At the r2SCAN meta-GGA level, Ag2 Ni1 O2 Se2 Sr2 in I4/mmm shows a density of states within about 0.2 eV of the Fermi energy of 0.183 states/eV per atom, a spin polarization near E_F of -73.15 % and a maximum local spin moment of 1.488 μB.
According to r2SCAN meta-GGA, Ag1 Sn1 Y1 in P6_3mc has a lattice parameter a of 4.706 Å, a c lattice constant of 7.447 Å, a mass per unit volume of 7.336 g/cm³, an average nearest-neighbor distance ⟨d_NN⟩ of 2.888 Å, a minimum first-shell distance around Y of 3.047 Å and a largest Y–ligand distance in the first coordination shell of 3.723 Å. Experiment gives it a = 4.683, c = 7.372 Å (polycrystal, X-ray diffraction).
At the PET-OMAD-S+D3(BJ) (machine-learned potential) level, As1 Ga3 In3 N1 P4 in P1 ((010) plane strained biaxially by -1.5%) shows a strain energy of 4.155 meV atom⁻¹ and an avg. in-plane stress (+ = tension) of -2.142 GPa.
According to DFT-LDA, As1 Sb1 Zn1 in P3m1 (remark: doubtful) has a Fermi velocity averaged over the Fermi surface of 9.374 10⁵ m/s.
According to AK13, bismuth tungstate in C2/m (uniaxially strained by -1.5% along [010]) (remark: doubtful) has a m_h* (harmonic average over directions) of 2.361 m0.
According to r2SCAN+D3(BJ), theta-Al2Cu in I4/mcm (-1.2% biaxial strain in the (100) plane) has an average volume per atom of 13.9 Å3/atom. In experiments on unstrained Al2Cu (I4/mcm), the volume is 14.96 Å³/atom (diffraction).
According to SevenNet-0 (machine-learned potential), beta-tridymite SiO2 in P63/mmc (+3.6% shear strain between [1-100] and [0001]) has a strain energy of 3.204 meV atom⁻¹ and a shear component of the stress tensor of 1.651 GPa.
At the r2SCAN meta-GGA level, Bi1 In1 Zr4 in Cmmm shows a ΔE_f of -0.33 eV atom⁻¹.
At the SOGGA11 level, Al1 Co1 Nb1 Ni1 in F-43m shows a magnetic moment per atom of 0.19 Bohr magnetons per atom.
According to PET-OMat-S (machine-learned potential), Fe1 Mn5 in Cm (remark: without LO-TO splitting) has a highest-frequency Γ mode without LO–TO splitting of 275 cm-1.
According to r2SCAN+rVV10, cubic perovskite strontium ferrate(IV) ((111) plane strained biaxially by +2%) has a density of states within about 0.2 eV of the Fermi energy of 0.149 states/eV per atom, a spin polarization near E_F of 34.01 % and a maximum local spin moment of 3.426 μB. Experimentally, unstrained SrFeO3 (perovskite, Pm-3m) has an ordered moment of 2.7 μB (for Fe, 77 K, helical spin structure).
According to r2SCAN+D3(BJ), Ga2 S2 Te1 in R-3m has a lattice parameter a of 3.643 Å, a c lattice constant of 27.97 Å, a mass per unit volume of 5.130 g/cm³, an average nearest-neighbor distance ⟨d_NN⟩ of 2.483 Å, a minimum first-shell distance around Ga of 2.367 Å and a largest Ga–ligand distance in the first coordination shell of 2.367 Å.
At the HSEsol level, Ge1 S1 Se1 in Pm shows a theoretical direct band gap of 0.510 eV.
According to r2SCAN meta-GGA, Ag1 O6 Sr2 W1 in C2/m (uniaxially strained by +2.4% along [001]) has a lattice parameter a of 10.27 Å, a unit cell dimension b of 5.542 Å, a c lattice constant of 5.784 Å, a mass per unit volume of 6.738 g/cm³, an average nearest-neighbor distance ⟨d_NN⟩ of 2.059 Å and a minimum first-shell distance around Sr of 2.472 Å.
At the HSE06 hybrid DFT level, Bi1 Cr1 I6 in C2 shows a theoretical band gap of 1.79 eV.
According to PBEsol+DMFT, Fe6Mn5Ni in Immm has a maximum long-time d-shell magnetic moment in the paramagnetic phase of 1.051 μB, a max. instantaneous d moment of 2.306 μB and a quasiparticle mass enhancement factor m*/m_b of 2.012.